DFT results

PW91 run on tetragonal NbHfBa2O6 in #123, at 8 GPa finished: volume = 13.8 Å³ per atom
r2SCAN+D3(BJ)-ATM run on Th5Sb3 in P63/mcm, at 4 GPa finished: density of states within about 0.4 eV of the Fermi level = 0.996 states/eV per atom
PBEsol run on rhombohedral ordered Sc0.5Al0.5N in #166, at 12 GPa finished: electron effective mass = 0.33 electron masses
LDA run on trigonal ZrSi3C2Ge2 in #156 finished: density of states within about 0.2 eV of the Fermi level = 0.379 states/eV per atom
PW91 run on tetragonal Al5NiCo4 in #83, -1.2% biaxial strain in the (001) plane finished: magnetic moment = 0.11 μB per atom
SevenNet-l3i5 (machine-learned potential) run on O3-TiNaO2 finished: volume = 10.9 Å³ per atom
r2SCAN run on orthorhombic NbTi2Ge6 in #21, -1% biaxial strain in the (010) plane finished: lattice constant a = 4.893 Å, lattice constant b = 8.587 Å, lattice constant c = 6.703 Å, density = 7.364 g/cm³, mean distance to the nearest neighbour = 2.640 Å, shortest distance from Ge to its first shell of neighbours = 2.631 Å
PBE run on L12 PtFe3, +2.4% biaxial strain in the (001) plane finished: density of states within about 0.2 eV of the Fermi level = 1.083 states/eV per atom, mean Fermi velocity = 3.153 10⁵ m/s, spin polarisation near the Fermi level = -52.89 %, largest spin moment on one atom = 2.728 μB; vs observed: unstrained PtFe3 (Cu3Au type, Pm-3m): ordered moment = 2.7 μB (for Fe, 4.2 K, atomically ordered)
LDA run on monoclinic VMnAs2Br2 in #6, at 1.5 GPa finished: density of states within about 0.2 eV of the Fermi level = 0.827 states/eV per atom, spin polarisation near the Fermi level = -23.52 %, largest spin moment on one atom = 2.283 μB
r2SCAN run on trigonal ordered Ga0.75Al0.25N in #156, +2.4% biaxial strain in the (10-10) plane finished: theoretical band gap = 2.36 eV; vs observed: Ga0.75Al0.25N (alloy, P63mc): band gap = 3.95 eV (film, 106 nm, 300 K, spectroscopic ellipsometry)
HSE06 run on monoclinic Al6ZnSiN8 in #6 finished: theoretical band gap = 4.20 eV
PBEsol run on monoclinic ScLa3O6 in #6 (remark: doubtful: it relaxed to a cell whose proportions differ from the given one's by over 8%) finished: volume = 15.3 Å³ per atom
PET-OMat-S (machine-learned potential) run on hexagonal CoFe2Ni in #187 finished: elastic constant C44 = 38.94 GPa, Poisson's ratio (Hill average) = 0.346, longitudinal speed of sound in a polycrystal = 4.735 km/s, transverse speed of sound in a polycrystal = 2.297 km/s, elastic Debye temperature = 343.4 K
r2SCAN run on tetragonal ordered PbSnSe1.5S0.5 in #139, at 1 GPa finished: theoretical band gap = 0.00 eV
HSE06@PBE run on TaSbO5 in I4mm, at 20 GPa finished: theoretical smallest direct gap = 2.889 eV
PBE+D4 run on orthorhombic Al2CuAg in #25, +1.5% uniaxial strain along [001] finished: density of states within about 0.2 eV of the Fermi level = 0.246 states/eV per atom, mean Fermi velocity = 8.323 10⁵ m/s, energy relative to the unstrained cell = 0.821 meV/atom, uniaxial stress, positive in tension = 1.286 GPa